Within PET-MAD-S 1.6 (machine-learned potential), AsFHg₂ in #160 is found to have a lowest optical phonon frequency at Γ (imaginary shown as negative) of 17.54 1/cm. Within DFT (r2SCAN), willemite-II N₄Si₃ in #220 (+3% biaxial strain in the (001) plane) is found to have a calculated minimum direct energy gap of 4.569 eV. Measurements on unstrained N4Si3 (c (cubic), Fd-3m) find a band gap of 4.8 eV. the Ta-Co-Ni-Al compound TaCoNiAl in #99 was studied in DFT (r2SCAN), where its density of states N(E) averaged over approximately E_F ± 0.2 eV equals 0.677 states/eV per atom and its mean magnitude of the group velocity on the Fermi surface equals 3.439 10⁵ m/s. Within SevenNet-l3i5 (machine-learned potential), pyrochlore Mn₂O₇Y₂ (+1.5% biaxial strain in the (001) plane, other dimensions held) is found to have an energy relative to the unstrained structure of 6.719 meV/atom and an average in-plane stress (σ_xx + σ_yy)/2 (tensile > 0) of 6.046 GPa. the Fe-Pd-Pt-Ni compound Fe₂PdPt₃Ni₂ in #47 was studied in DFT (PBEsol), where its density of states N(E) averaged over approximately E_F ± 0.2 eV equals 0.818 states/eV per atom, its spin polarisation of the electronic states near the Fermi level equals -54.57 % and its largest local spin magnetic moment μ_spin equals 3.192 Bohr magnetons. Within DFT (PBE), Cl₂F₄K₂W in #123 is found to have a theoretical density of 3.417 g/cc, a mean nearest-neighbor separation of 2.455 Å, a cell length a of 4.234 Å, a lattice parameter c of 11.09 Å and a mean bond length between the W site and its 6 nearest neighbours of 2.069 Å. Within DFT (PBEsol), ordered YIn₀.₅Ga₀.₅O₃ in #187 (at 4 GPa) is found to have a volumetric strain of -2.302 %. Within PET-OMat-S+D3(BJ) (machine-learned potential), ordered Cd₀.₅Zn₀.₅O in #156 is found to have a compression modulus of 110 GPa. Ge₂O₈SnZr in #65 was studied in DFT (PBEsol), where its formation energy from the elements equals -2.1 eV per atom. KTlBr2 in P-3m1 was studied in DFT (PBEsol), where its lowest optical phonon frequency at Γ (imaginary shown as negative) equals 40.05 1/cm, its mean clamped-ion dielectric constant equals 3.608, its mean long-wavelength refractive index equals 1.899 and its Δn (n_e − n_o) equals -0.021. ordered Al₀.₅In₀.₅GaO₃ in #164 (+1% biaxial strain in the (0001) plane, other dimensions held) was studied in GLLB-SC, where its electron band mass equals 0.31 m_e. wurtzite CdS (+2% uniaxial strain along [11-20]) was studied in PBE0@PBE, where its calculated band gap equals 2.8 eV. Measurements on unstrained CdS (P63mc) find a band gap of 2.42 eV. Within DFT-LDA, B₃N₆Sc₂Y in #5 is found to have a calculated minimum direct energy gap of 2.203 eV. Ca₂ZrPbO₆ (calcium zirconium lead oxide) in #123 was studied in DFT-LDA, where its lowest optical phonon frequency at Γ (imaginary shown as negative) equals -252.2 1/cm. InBiF4 in Cmmm was studied in SevenNet-l3i5 (machine-learned potential), where its lowest optical phonon frequency at Γ (imaginary shown as negative) equals -57.41 1/cm. Within PET-MAD-S 1.6 (machine-learned potential), C₂HfSi in #186 is found to have a compression modulus of 161 GPa.